First-principles data

Formula, Space group, Method, Poisson's ratio ν_H in the Hill approximation, Polycrystalline longitudinal sound velocity [km/s], Shear sound speed (polycrystalline) [km/s], Debye temperature (elastic) [K], experiment
rock-salt germanium telluride, -, DFT (PBEsol), 0.179, 4.291, 2.682, 297.8, "GeTe (R3m): Poisson's ratio 0.27 (resonant ultrasound spectroscopy at room temperature), longitudinal speed of sound 2.98 km/s (polycrystal, 300 K, resonant ultrasound), transverse speed of sound 1.8 km/s (polycrystal, resonant ultrasound spectroscopy); GeTe (rhombohedral, R3m): Debye temperature 215.3 K (ceramic, 300 K, from elastic constants, derived from ultrasonic sound velocities)"
rock-salt scandium phosphide, #225, DFT (PBE), 0.232, 7.376, 4.358, 540.9, -